* CaPt$_2$GeSi (P4/nmm): DFT-PBEsol volume 18 Å³ per atom
* C22H12Se4 (P-1): DD-RSH-CAM calculated E$_g$^dir 3.149 eV
* ordered NbTe$_{0.25}$S$_{1.75}$ (P3m1): SCAN+rVV10 DOS within ~0.4 eV of E$_F$ 0.517 states/eV per atom
* Ta$_4$CdC$_2$As (P$\bar{6}$m2): r2SCAN+rVV10 DOS within ~0.2 eV of E$_F$ 0.316 states/eV per atom
* TiFe$_6$Ge$_4$Si$_2$ (P6/mmm): PET-OMat-S (machine-learned potential) bulk modulus K 145 GPa
* Ag$_5$PO$_4$Te (P4/nmm): DFT-HSE06 calculated band gap E$_g$ 1.5 eV
* C$_4$H$_5$N$_3$O$_5$ (P$\bar{1}$), -2.4% biaxial strain in the (001) plane: r2SCAN+D4 (remark: doubtful) hole effective mass m$_h$* harmonically averaged over directions 3.964 m0
* Eu$_2$MgZnAl$_6$ (C222), +3% biaxial strain in the (100) plane: DFT-PBEsol maximum first-shell bond length around zinc 2.629 Å, perpendicular strain ε$_⊥$ along the (100) normal -1.353 %
* CaSn2S3 (I4/mmm): HSEsol calculated E$_g$^dir 0.547 eV, hole effective mass m$_h$* harmonically averaged over directions 0.099 m0
* Pb$_3$Cu$_2$O$_5$ (Immm): TM (remark: doubtful: it includes the strain energy of another functional's geometry) heat of formation -0.9 eV per atom
* LiHg2GaSe4 (I-4): WC calculated E$_g$^dir 0.663 eV
* LiCd2InSe4 (I-42m), +1.5% biaxial strain in the (001) plane: DFT-r2SCAN hole effective mass m$_h$* harmonically averaged over directions 0.425 m0, energy difference ΔE with respect to the unstrained lattice 1.419 meV per atom, average in-plane stress (tensile positive) 0.546 GPa
* ordered Ag$_4$Al$_{1.5}$Ga$_{1.5}$ (Pm), Pm order with 42% unlike pairs: r2SCAN+D4+SOC (remark: doubtful: it includes the strain energy of another functional's geometry) ΔE relative to the Pm ordered structure (67% unlike pairs) -2.626 meV per atom
* Cd$_4$SSe$_2$Te (R3m): DFT (LDA) DOS within ~0.2 eV of E$_F$ 0.208 states/eV per atom
* KAgO$_2$ (Pmmm): DFT-HSE06 calculated E$_g$^dir 2.840 eV
* beta-InSe (P63/mmc), +1% uniaxial strain along [0001]: evGW@r2SCAN calculated band gap E$_g$ 1.6 eV; vs lab value: InSe (P63/mmc): band gap = 1.34 eV (as the energy of the lowest free exciton, at 17 K, by optical absorption, on a single crystal)